First-principles data

CoO2 [Pbcn]; r2SCAN; calculated band gap E_g 0.00 eV
Cd4S3Te [P3m1, #156]; r2SCAN; calculated band gap E_g 0.34 eV
beta-B3Si; HSE06; calculated band gap E_g 2.15 eV; vs experiment: band gap = 2.0 eV (diffuse reflectance)
AgBa2F8 [Immm, #71]; HSE06; calculated band gap E_g 3.03 eV
BeHfLu2Mg2O12Ti2 [I41/acd, #142]; HSE06; calculated band gap E_g 4.22 eV
Cu5PdZn6 [P-3m1, #164]; r2SCAN; calculated band gap E_g 0.00 eV
B4Hf2TaZr [Pm, #6]; r2SCAN; calculated band gap E_g 0.00 eV
Br7Ge2Rb3 [P21/c, #14]; r2SCAN+rVV10; calculated band gap E_g 3.09 eV
CaNa2Nb2O8Ta2 [Amm2, #38]; HSE06; calculated band gap E_g 2.07 eV
CdTe3 [Cc]; HSE06; calculated band gap E_g 0.92 eV
Na3CaFe2(PO4)3 [R-3c]; r2SCAN+U; calculated band gap E_g 3.23 eV
F2H6N3P [R32, #155]; HSE06; calculated band gap E_g 5.72 eV
Sc2ZnC2 [I4/mmm]; r2SCAN; calculated band gap E_g 0.00 eV
In4S3 [C2/m, #12]; HSE06; calculated band gap E_g 1.10 eV
AlSiTe [R-3m, #166]; r2SCAN+rVV10; calculated band gap E_g 1.14 eV
As7PSn6 [C2, #5]; r2SCAN+rVV10; calculated band gap E_g 0.85 eV
CuO3Sc [R3c, #161]; r2SCAN+U; calculated band gap E_g 1.17 eV
Hf3Ti2NbN6 [Cm]; r2SCAN; calculated band gap E_g 0.00 eV
Be2PoTe [R3m, #160]; HSE06; calculated band gap E_g 2.25 eV
monoclinic HfO2 [P21/c]; r2SCAN; calculated band gap E_g 4.59 eV; vs experiment: band gap = 5.8 eV (monoclinic)
CuPd3O4 [Pnnm]; HSE06; calculated band gap E_g 1.82 eV
wurtzite BBi; r2SCAN+rVV10 (remark: without spin-orbit coupling); calculated band gap E_g 0.21 eV
CdHgTe2 [I-42d, #122]; HSE06; calculated band gap E_g 0.70 eV
Ag6SiO4(SO4) [I41/amd]; HSE06; calculated band gap E_g 0.90 eV